Simulation summary

* rutile SnO2 (P4_2/mnm): an optimally tuned hybrid with spin-orbit coupling calculated bandgap 3.65 eV; vs experiment: band gap = 3.6 eV (n-type)
* SnCoFe2 (F-43m), interstitial Be (Be_i): r²SCAN (remark: sensitive to the k-mesh) binding energy Eb of one inserted Be atom -2.42 eV
* MgSb2O6 (Pbcn): HSE06 calculated bandgap 2.51 eV; vs experiment: MgSb2O6 (P42/mnm): optical gap = 4.3 eV (powder, optical)
* NiSn(BO3)2 (R-3): r2SCAN+U O2 release energy 5.78 eV per molecule, first-stage gravimetric O2 release capacity 10.8 %